1. rhombohedral AlAsGaP (space group R3m): MS2 cell volume per atom 21.5 Å³/atom
2. rhombohedral Bi2LaO6Ru (space group R3): MACE-MPA-0 (machine-learned potential) lowest optical phonon frequency at Γ (imaginary shown as negative) 63.67 1/cm
3. trigonal C2FSc3 (space group P-3m1), P3m1 ordering, 33% unlike pairs: r²SCAN unit-cell parameter a 3.337 Å, c-axis lattice parameter 8.232 Å, density 3.721 g/cm^3, average nearest-neighbor distance 2.281 Å
4. tetragonal SbSeTh (space group P4/nmm), at the lattice parameters of ThSbTe: r2SCAN+SOC DOS within ~0.2 eV of EF 0.485 states/eV per atom
5. tetragonal Se3W (space group P4/nmm): SevenNet-l3i5 (machine-learned potential) cell volume per atom 37.4 Å³/atom
6. hexagonal Sb (space group P6/mmm): RPBE+D3 computed bandgap energy 0.00 eV [experimental value: Sb (amorphous): band gap = 0.1 eV]
7. wurtzite AsIn, biaxially strained by -3% in the (0001) plane: LDA cell volume per atom 26.3 Å³/atom [experimental value: unstrained AsIn (F-43m): volume = 27.79 Å³/atom (diffraction)]
8. orthorhombic Ge2PdPt (space group Pmn2_1), under uniaxial strain of +1% in the [100] direction: PBE computed bandgap energy 0.00 eV
9. α-AlLiO2, at a pressure of 12 GPa: PBE+D3 hole effective mass (harmonic mean over directions) 1.633 m_0
10. Sn2GeSi3N8 (space group Pm): HSE06@PBE computed bandgap energy 3.39 eV
11. hexagonal SSeW (space group P6_3mc), at the lattice parameters of ReSSe: optB88-vdW computed min. direct gap 1.752 eV [experimental value: SSeW (alloy, P63/mmc): optical gap = 1.77 eV (1 layer, micro-photoluminescence peak)]
12. monoclinic B3In2N5 (space group C2): LDA (remark: doubtful: it relaxed to a cell whose proportions differ from the given one's by over 8%) cell volume per atom 9.2 Å³/atom